Computed values

At the DFT-r2SCAN level, cubic CaIrZnH6 (F-43m) shows a highest magnetic moment on any atom of 0.23 μB, a μ0M of 0.12 T, an absolute DOS spin polarization at EF of 5 % and an energetic preference for ferromagnetism over the lowest-lying alternative ordering of 14 meV per magnetic atom.
According to r2SCAN+rVV10, tetragonal FeGa2Te4 (I-4) has a highest magnetic moment on any atom of 3.31 μB, a μ0M of 0.00 T and an energetic preference for ferromagnetism over the lowest-lying alternative ordering of -15 meV per magnetic atom.
According to DFT-r2SCAN, orthorhombic La2YFeN4 (Pmmm) has a highest magnetic moment on any atom of 2.24 μB, a μ0M of 0.00 T, an absolute DOS spin polarization at EF of 0.0 % and an energetic preference for ferromagnetism over the lowest-lying alternative ordering of -210.3 meV per magnetic atom.
At the DFT-r2SCAN level, B2 TaRu (Pm-3m) (remark: the magnetic order is undecided) shows a highest magnetic moment on any atom of 0.51 μB, a μ0M of 0.20 T, an absolute DOS spin polarization at EF of 59 % and an energetic preference for ferromagnetism over the lowest-lying alternative ordering of 4 meV per magnetic atom.
At the DFT-r2SCAN level, tetragonal NaSc4P4 (I4/mmm) shows a highest magnetic moment on any atom of 0.04 μB, a μ0M of 0.03 T and an absolute DOS spin polarization at EF of 59 %.
At the r2SCAN+D4 level, VO(OH)2 (Cmcm) shows a highest magnetic moment on any atom of 0.78 μB, a μ0M of 0.00 T and an energetic preference for ferromagnetism over the lowest-lying alternative ordering of -8.9 meV per magnetic atom.
According to DFT-r2SCAN, tetragonal Ba2Mn2SbAsF2 (P4mm) has a highest magnetic moment on any atom of 4.07 μB, a μ0M of 0.00 T and an energetic preference for ferromagnetism over the lowest-lying alternative ordering of -364 meV per magnetic atom.
According to r2SCAN+U, O3-NaCrO2 (R-3m) has a highest magnetic moment on any atom of 2.45 μB, a μ0M of 0.00 T and an energetic preference for ferromagnetism over the lowest-lying alternative ordering of -19 meV per magnetic atom.
At the DFT-r2SCAN level, monoclinic ThMn4As4 (P2/m) shows a highest magnetic moment on any atom of 4.04 μB, a μ0M of 0.00 T and an energetic preference for ferromagnetism over the lowest-lying alternative ordering of -264 meV per magnetic atom.
According to DFT-PBE, hexagonal LuCoP (P-6m2) has a highest magnetic moment on any atom of 0.11 μB, a μ0M of 0.00 T, an absolute DOS spin polarization at EF of 0.0 % and an energetic preference for ferromagnetism over the lowest-lying alternative ordering of 1 meV per magnetic atom.
At the r2SCAN+rVV10 level, orthorhombic UVO5 (Pbcm) (remark: the magnetic order is undecided) shows a highest magnetic moment on any atom of 0.78 μB, a μ0M of 0.00 T, an absolute DOS spin polarization at EF of 0.0 % and an energetic preference for ferromagnetism over the lowest-lying alternative ordering of -1 meV per magnetic atom.
At the DFT-r2SCAN level, tetragonal Tm2CuO4 (I4/mmm) (remark: 4f moments left out) shows a highest magnetic moment on any atom of 0.48 μB, a μ0M of 0.00 T and an energetic preference for ferromagnetism over the lowest-lying alternative ordering of -47 meV per magnetic atom.
According to DFT-r2SCAN, orthorhombic HoMnO3 (holmium manganite) (Pnma) (remark: 4f moments left out) has a highest magnetic moment on any atom of 3.23 μB, a μ0M of 0.00 T and an energetic preference for ferromagnetism over the lowest-lying alternative ordering of -6 meV per magnetic atom.
At the DFT-r2SCAN level, SrLaTc4Si4 (P4/mmm) (remark: the magnetic order is undecided) shows a highest magnetic moment on any atom of 0.34 μB, a μ0M of 0.00 T, an absolute DOS spin polarization at EF of 0.0 % and an energetic preference for ferromagnetism over the lowest-lying alternative ordering of -4 meV per magnetic atom.
According to DFT-r2SCAN, hexagonal HfTi3Sn2 (P-6m2) has a highest magnetic moment on any atom of 0.78 μB, a μ0M of 0.00 T and an absolute DOS spin polarization at EF of 0.0 %.
According to DFT-r2SCAN, CuMn2InS4 (Pm) has a highest magnetic moment on any atom of 4.13 μB, a μ0M of 0.00 T and an energetic preference for ferromagnetism over the lowest-lying alternative ordering of -120 meV per magnetic atom.
According to DFT-PBEsol, Sc3CrC4 (Immm) has a highest magnetic moment on any atom of 1.45 μB, a μ0M of 0.00 T, an absolute DOS spin polarization at EF of 0.0 % and an energetic preference for ferromagnetism over the lowest-lying alternative ordering of -45 meV per magnetic atom.
According to r2SCAN+rVV10, rhombohedral RbCrSe2 (R-3m) (remark: the magnetic order is undecided) has a highest magnetic moment on any atom of 3.00 μB, a μ0M of 0.36 T and an energetic preference for ferromagnetism over the lowest-lying alternative ordering of 0.0 meV per magnetic atom.
According to DFT-r2SCAN, C15 Laves phase CeIr2 (remark: the magnetic order is undecided) has a highest magnetic moment on any atom of 0.36 μB, a μ0M of 0.08 T, an absolute DOS spin polarization at EF of 4 % and an energetic preference for ferromagnetism over the lowest-lying alternative ordering of 3 meV per magnetic atom.
At the r2SCAN+rVV10 level, Cu2FeGaTe4 (I-4) shows a highest magnetic moment on any atom of 3.46 μB, a μ0M of 0.00 T and an energetic preference for ferromagnetism over the lowest-lying alternative ordering of -74 meV per magnetic atom.
According to DFT-r2SCAN, Sc3Hf3OsSb2 (P-62m) (remark: the magnetic order is undecided) has a highest magnetic moment on any atom of 0.15 μB, a μ0M of 0.09 T, an absolute DOS spin polarization at EF of 2 % and an energetic preference for ferromagnetism over the lowest-lying alternative ordering of 2 meV per magnetic atom.
According to DFT-r2SCAN, tetragonal LuMn2Al (I4/mmm) has a highest magnetic moment on any atom of 3.77 μB, a μ0M of 0.00 T, an absolute DOS spin polarization at EF of 0.0 % and an energetic preference for ferromagnetism over the lowest-lying alternative ordering of -94.1 meV per magnetic atom.
At the DFT-r2SCAN level, orthorhombic MgMnSeS (Pmm2) shows a highest magnetic moment on any atom of 4.19 μB, a μ0M of 0.00 T and an energetic preference for ferromagnetism over the lowest-lying alternative ordering of -90 meV per magnetic atom.
According to DFT-r2SCAN, rock-salt gadolinium mononitride has a highest magnetic moment on any atom of 6.93 μB, a μ0M of 2.65 T, an absolute DOS spin polarization at EF of 100 % and an energetic preference for ferromagnetism over the lowest-lying alternative ordering of 10 meV per magnetic atom. Measurements on GdN (Fm-3m) find a saturation moment per atom of 3.5 μB. Measurements on GdN (Fm-3m) find an ordered moment of 7 μB (film, 79.4 nm, for Gd, SQUID saturation magnetisation).
At the DFT-r2SCAN level, cubic TiH3 (titanium trihydride) (Fm-3m) shows a highest magnetic moment on any atom of 0.35 μB, a μ0M of 0.27 T, an absolute DOS spin polarization at EF of 11 % and an energetic preference for ferromagnetism over the lowest-lying alternative ordering of 6 meV per magnetic atom.
At the DFT-r2SCAN level, orthorhombic BaMgGa (Pnma) (remark: the magnetic order is undecided) shows a highest magnetic moment on any atom of 0.07 μB, a μ0M of 0.04 T and an absolute DOS spin polarization at EF of 26 %.
According to DFT-r2SCAN, tetragonal ThIrSn (P4/nmm) has a highest magnetic moment on any atom of 0.47 μB, a μ0M of 0.14 T, an absolute DOS spin polarization at EF of 20 % and an energetic preference for ferromagnetism over the lowest-lying alternative ordering of 15 meV per magnetic atom.
At the r2SCAN+U level, rhombohedral YCrF6 (R-3) shows a highest magnetic moment on any atom of 2.39 μB, a μ0M of 0.00 T and an energetic preference for ferromagnetism over the lowest-lying alternative ordering of -0.5 meV per magnetic atom.
According to DFT-HSE06, Li4TcO5 (I4/m) has a highest magnetic moment on any atom of 0.61 μB, a μ0M of 0.03 T and an energetic preference for ferromagnetism over the lowest-lying alternative ordering of -20 meV per magnetic atom.
At the DFT-r2SCAN level, cubic MnRu (Pm-3m) shows a highest magnetic moment on any atom of 3.41 μB, a μ0M of 1.37 T, an absolute DOS spin polarization at EF of 62 % and an energetic preference for ferromagnetism over the lowest-lying alternative ordering of 28 meV per magnetic atom.
At the r2SCAN+rVV10 level, tetragonal KPdBr4F (P4/mcc) shows a highest magnetic moment on any atom of 0.09 μB, a μ0M of 0.03 T, an absolute DOS spin polarization at EF of 73 % and an energetic preference for ferromagnetism over the lowest-lying alternative ordering of 3 meV per magnetic atom.
According to DFT-r2SCAN, NaMoO3 (Pm-3m) (remark: the magnetic order is undecided) has a highest magnetic moment on any atom of 0.09 μB, a μ0M of 0.03 T, an absolute DOS spin polarization at EF of 5 % and an energetic preference for ferromagnetism over the lowest-lying alternative ordering of 1 meV per magnetic atom.